Calculated properties

| Formula | Symmetry | Method | Result | measured |
|---|---|---|---|---|
| Na4EuSi2Po6 | C2 | r2SCAN+rVV10 | μ_0M 0.19 T | - |
| antimony(V) fluoride | C2/c | r2SCAN+rVV10 | band gap pressure coefficient -25.7 meV/GPa; calculated bandgap volume deformation potential α_V 0.49 eV; calculated change in the smallest direct energy gap per unit volumetric strain 0.57 eV; modulus of hydrostatic compression 19.0 GPa | - |
| Sr2PdIn7 | P-4m2 | r2SCAN | real part of the dielectric function at 633 nm -4.4; imaginary permittivity ε″ at 633 nm 26 | - |
| BaPdIn4 | Cmcm | r2SCAN | number of 5p electrons per barium atom in filled states 5.9; DOS-weighted average of E − E_F over occupied Ba 5p states -13.54 eV; number of 4d electrons per palladium atom in filled states 9.3; DOS-weighted average of E − E_F over occupied Pd 4d states -3.21 eV; number of 5s electrons per indium atom in filled states 1.3; DOS-weighted average of E − E_F over occupied In 5s states -5.16 eV | - |
| Cs2Li3I5 | C2/m | r2SCAN+rVV10 | mean Bader basin volume V_Bader of Cs 39.9 Å3; mean Bader basin volume V_Bader of Li 4.2 Å3; mean Bader basin volume V_Bader of I 57.0 Å3 | - |
| BaAu3Ga | I4mm | r2SCAN | unscreened Drude ħω_p 4.11 eV; smallest principal Drude plasma energy ħω_p 3.39 eV; lowest plasmon excitation energy 9.70 eV; total solar absorptance of an opaque surface 38 %; daylight transmission at 10 nm thickness 24 %; width of the hyperbolic region 0.00 eV | - |
| Mg2Pd3In3 | P63/mcm | r2SCAN | average QTAIM charge of Mg 1.57 e; average QTAIM charge of Pd -1.38 e; average QTAIM charge of In 0.34 e | - |
| Ca3Fe2Si4O14 | C2/c | r2SCAN+U | band gap pressure coefficient 4.2 meV/GPa; calculated bandgap volume deformation potential α_V -0.42 eV; calculated change in the smallest direct energy gap per unit volumetric strain -0.43 eV; normalized volume derivative of the magnetic moment, (V/M)(dM/dV) 0.02; modulus of hydrostatic compression 101 GPa | - |
| HfCuAu | I4mm | r2SCAN | heat of formation -0.37 eV/atom | - |
| Ta2NbIn | P4/mmm | r2SCAN | unsigned quadrupole coupling constant (QCC) of Nb 78.0 MHz; highest NQR transition frequency for Nb 13.0 MHz; EFG tensor eigenvalue V_zz for In -5.46 ×10²¹ V/m²; asymmetry parameter of the electric field gradient at In 0.00; unsigned quadrupole coupling constant (QCC) of In 102 MHz; highest NQR transition frequency for In 17.0 MHz | - |
| Y2MgRh4Ge3 | P-4m2 | r2SCAN | imaginary part of the interband dielectric function at 3 eV 10; imaginary part of the interband dielectric function at 5 eV 6.2 | - |
| Mg3Ir2Si | Fd-3m | r2SCAN | compression modulus 131 GPa | - |
| BaF4 | P2_1/m | r2SCAN | number of 5p electrons per barium atom in filled states 6.0; DOS-weighted average of E − E_VBM over occupied Ba 5p states -8.54 eV; number of 2p electrons per fluorine atom in filled states 5.4; DOS-weighted average of E − E_VBM over occupied F 2p states -1.76 eV | - |
| CsAgBeF4 | P2_1/m | r2SCAN | V/N 16.1 Å³ per atom | - |
| LaAlO3 | C2/c | HSE06 | calculated direct band gap 6.25 eV; calculated band gap with SOC 6.16 eV | LaAlO3 (R-3c): band gap 5.6 eV (single crystal, optical measurement); LaAlO3 (perovskite, R-3c): band gap 5.6 eV |
| LaB2O4F | Pbca | r2SCAN | shortest B–O distance 1.32 angstrom; shortest La–F distance 2.38 angstrom | - |